| formula | space group | system | theory | remark | result | measured |
|---|---|---|---|---|---|---|
| W3Mo5N8 | P-3m1 | - | revTPSS | - | mean density of states in a window of roughly ±0.4 eV centred on EF 0.373 states/eV per atom | - |
| In2GaPAs2 | P3m1 | uniaxial [0001] strain of +1% | r2SCAN | - | volume 25.8 Å3/atom | - |
| η-AuSn4 | Ccce | under biaxial strain of -2.25% in the (001) plane | r2SCAN | doubtful | strain energy 9.003 meV per atom | - |
| cubic VFeSb | - | - | MACE-MPA-0 (machine-learned potential) | - | lowest zone-center optical phonon frequency (negative if imaginary) 183.8 cm^-1 | - |
| Na4Cr4PAs3 | Pmm2 | uniaxial [001] strain of +2.4% | SCAN | - | mean density of states in a window of roughly ±0.4 eV centred on EF 0.426 states/eV per atom; spin polarization near the Fermi level 4.84 %; max. atomic spin moment ms 2.909 μ_B | - |
| IrNi5Cu2Al8 | Cmmm | +1% biaxial strain in the (001) plane | PBEsol | - | maximum first-shell Cu–neighbour separation r_max 2.543 Å; strain along the (001) plane normal -0.719 % | - |
| Ti3HfCP3 | R3m | uniaxial [0001] strain of -4.5% | PBEsol | - | computed band-gap energy 0.00 eV | - |
| In2Al3BN6 | Cm | - | LDA | - | electron effective mass 0.27 m_0 | - |
| ScAlO3 | R32 | uniaxial [0001] strain of +0.5% | PBEsol | - | lattice parameter along the a axis 5.058 Å; c lattice constant 13.64 Å; density 3.956 g/cm³; nearest-neighbor distance averaged over all atoms 1.957 Å; distance from scandium to the closest atom in its first coordination shell 2.010 Å; maximum first-shell Sc–neighbour separation r_max 2.195 Å | unstrained ScAlO3 (perovskite, Pnma): density = 4.28 g/cm³ |
| galena (PbS) | Fm-3m | under biaxial strain of +1.5% in the (001) plane | MACE-MPA-0 (machine-learned potential) | - | strain energy 4.492 meV per atom; mean in-plane stress σ∥ (positive = tensile) 1.685 GPa | - |
| Mo3ReS5Se3 | Cm | under biaxial strain of -2.4% in the (100) plane | PBE+D3(BJ) | - | mean density of states in a window of roughly ±0.4 eV centred on EF 0.247 states/eV per atom; strain energy 15.52 meV per atom; mean in-plane stress σ∥ (positive = tensile) -5.420 GPa | - |
| Na6SiWO8 | P2 | under biaxial strain of -1% in the (100) plane | PBEsol | - | maximum first-shell W–neighbour separation r_max 1.877 Å; strain along the (100) plane normal 0.520 % | - |
| BaAl2TiO6 | R32 | - | PBE | - | computed direct band gap 1.693 eV | - |
| Fe7Co4Ni3 | Pm | under +2.25% shear between [001] and [010] | PBEsol | - | mean density of states in a window of roughly ±0.4 eV centred on EF 1.127 states/eV per atom; spin polarization near the Fermi level -28.21 %; max. atomic spin moment ms 2.529 μ_B; strain energy 2.224 meV per atom; shear stress 2.924 GPa | - |
| BaSrZr2O6 | R3m | - | PBE | - | volume 14.9 Å3/atom | - |
| TaIrSi2 | Pmn21 | under biaxial strain of +3% in the (001) plane | PBE | - | mean density of states in a window of roughly ±0.2 eV centred on EF 0.452 states/eV per atom; strain energy 22.39 meV per atom; mean in-plane stress σ∥ (positive = tensile) 7.741 GPa | - |
| Ca2BiTaO6 | I4/m | under 10 GPa pressure | PBE | - | computed band-gap energy 2.40 eV | - |
| Mg3Zn5S4Se4 | Pm | uniaxially strained by +1.5% along [010], zero transverse strain | HSE06@PBE | - | computed direct band gap 2.908 eV | - |
| TaNb4VN6 | P4/mmm | under 10 GPa pressure | PBEsol | - | magnetization M 0.05 μB per atom | - |
| ScCl3 | R-3 | under biaxial strain of +4.5% in the (0001) plane | PBE+D3(BJ) | - | lowest zone-center optical phonon frequency (negative if imaginary) 71.97 cm^-1 | - |
| cubic CsPbBr3 | - | - | GW (G0W0@PBE) | - | computed direct band gap 2.540 eV | - |
| CrO3 | Ama2 | - | optB88-vdW | doubtful | hole effective mass mh* harmonically averaged over directions 2.219 m_0 | - |
| FePt3 | P4/mmm | - | PBEsol | - | volume 14.4 Å3/atom | FePt3 (Pm-3m): volume = 14.42 Å³/atom (diffraction) |
| VS2 | - | 2D sheet, ε = +1.5% along the shortest lattice translation, zero transverse strain | LDA | - | magnetization M 0.10 μB per atom | - |